{"compound": "K8Sr8Sn8HCl38F", "space_group": "P1, #1", "method": "r2SCAN+rVV10", "atomic volume [A^3/atom]": 26.3}
{"compound": "Na2ThI4Cl2", "space_group": "P42/mnm", "method": "r2SCAN+rVV10", "atomic volume [A^3/atom]": 37.6}
{"compound": "B2 HfCo", "space_group": "Pm-3m, #221", "method": "OFR2", "atomic volume [A^3/atom]": 15.8, "experiment": "volume = 15.84 Å³/atom (diffraction)"}
{"compound": "ScN", "space_group": "P63/mmc", "method": "r2SCAN", "atomic volume [A^3/atom]": 11.4, "experiment": "ScN (Fm-3m): volume = 10.94 Å³/atom (diffraction)"}
{"compound": "Rb2SrV2O6 (rubidium strontium vanadium oxide)", "space_group": "I4/mmm, #139", "method": "r2SCAN", "atomic volume [A^3/atom]": 14.9}
{"compound": "TiGeF6", "space_group": "R3", "method": "r2SCAN", "atomic volume [A^3/atom]": 15.8}
{"compound": "Ba5Sc2NbO9Br2", "space_group": "P4mm, #99", "method": "r2SCAN+rVV10", "atomic volume [A^3/atom]": 17.9}
{"compound": "α-copper(II) nitrate", "method": "r2SCAN+U", "atomic volume [A^3/atom]": 13.1, "experiment": "volume = 12.92 Å³/atom (diffraction)"}
{"compound": "CsRh6Al4Bi2", "space_group": "P4/mmm", "method": "r2SCAN", "atomic volume [A^3/atom]": 19.5}
{"compound": "hafnium oxide (HfO2)", "space_group": "P-3m1, #164", "method": "r2SCAN+rVV10", "atomic volume [A^3/atom]": 13.7, "experiment": "HfO2 (P21/c): volume = 11.53 Å³/atom (diffraction)"}
{"compound": "Pb18Ti5WO36", "space_group": "Cm", "system": "no spin", "method": "r2SCAN+rVV10", "atomic volume [A^3/atom]": 15.7}
{"compound": "Cs2RbCuWTeS4", "space_group": "P2_1/m, #11", "method": "r2SCAN+rVV10", "atomic volume [A^3/atom]": 34.4}
{"compound": "YCu4In intermetallic", "space_group": "F-43m, #216", "system": "spin polarization neglected", "method": "r2SCAN", "atomic volume [A^3/atom]": 15.4}
{"compound": "Hf2ON2H2", "space_group": "R-3m, #166", "method": "r2SCAN+D4", "atomic volume [A^3/atom]": 10.2}
{"compound": "FeSi14H12", "space_group": "P3, #143", "method": "r2SCAN", "atomic volume [A^3/atom]": 14.9}
{"compound": "TcZn3In8Sn4P16", "space_group": "P-4m2, #115", "method": "r2SCAN", "atomic volume [A^3/atom]": 24.2}